Simulation summary

formula, space group, system, theory, remark, calculated energy gap [eV], experiment
hexagonal CaYPd4Al2, "P-6m2, #187", -, HSE12s, -, 0.00, -
BaScCuSe3, P21/m, "(010) surface, 8.0 Å film", r2SCAN meta-GGA, -, 1.89, -
tetragonal BaAu2GaAl, "I-4m2, #119", -, HSE06 hybrid DFT, -, 0.00, -
orthorhombic CaPtP, "Pmc21, #26", -, rev-vdW-DF2, -, 0.00, -
tetragonal Zr4CoNi, "I422, #97", "(100) surface plane, 9.5 Å thick layer", HSE06 hybrid DFT, -, 0.00, -
orthorhombic LaPtSi2, "Cmcm, #63", -, HSE06 hybrid DFT, -, 0.00, -
In3PAs2, P-3m1, "(10-10) surface, 13.7 Å film", HSE06 hybrid DFT, -, 0.00, "bulk In3PAs2 (alloy, F-43m): band gap = 0.7 eV (0 K, transmission edge and photoluminescence)"
orthorhombic ScBiO3, "Pnma, #62", -, HSE06 hybrid DFT, -, 4.08, -
hexagonal Ca3InN3, "P63/m, #176", "(0001) surface plane, 7.5 Å thick layer", DFT-LDA, -, 0.85, -
rhombohedral CsLi2BiBr6, "R-3, #148", -, r²SCAN-L, -, 3.60, -
tetragonal ordered ZnS0.8Te0.2, "I-4, #82", "(100) surface plane, 8.7 Å thick layer", HSE06 hybrid DFT, -, 2.65, -
BaVAs2O8, C2/m, "(100) surface, 12.3 Å film", DFT (PBEsol), -, 0.00, -
cubic LiScPdGe, "F-43m, #216", -, r²SCAN-L, -, 0.61, -
tetragonal Ru4FeIr4, "I4/mmm, #139", "(110) surface plane, 11.3 Å thick layer", PBEsol+DMFT, -, 0.00, -
TaNi2Al, -, "(110) film, about 13 Å thick, with Co for the outermost Ni", HSE06 hybrid DFT, -, 0.00, -
hexagonal U2Ni3Al, "P63/mmc, #194", "(10-10) surface plane, 13.4 Å thick layer", DFT (PBEsol), -, 0.00, -
monoclinic Cu2HgSiSeTe3, "Cm, #8", "(010) surface plane, 4.3 Å thick layer", r²SCAN+SOC, "doubtful: the cells may differ in a second way, such as a distortion that only some of them made, so their differences needn't come from the stated change", 0.99, -
tetragonal La2Ni2Ga, "P4/mbm, #127", "(100) surface plane, 10.8 Å thick layer", HSE06 hybrid DFT, -, 0.00, -
tetragonal Cs2MoOBr5, "I4mm, #107", "(100) surface plane, 15.0 Å thick layer", HSE06 hybrid DFT, -, 2.45, -
monoclinic SrCaPtCuAl4, "Pm, #6", -, r²SCAN+SOC, -, 0.00, -
CoNiCu3, -, "(11-20) slab, around 7 Å in thickness", BLYP, -, 0.00, -
monoclinic ordered Sr4Te1.5Se1.5, "C2/m, #12", -, HSE06 hybrid DFT, -, 0.00, -
monoclinic ordered Zn1.5Hg0.5GeTe4, "C2, #5", -, HSE06 hybrid DFT, -, 0.68, -
Ta2RuNiSn2, I-42d, "(110) surface, 4.3 Å film", HSE06 hybrid DFT, doubtful, 0.38, -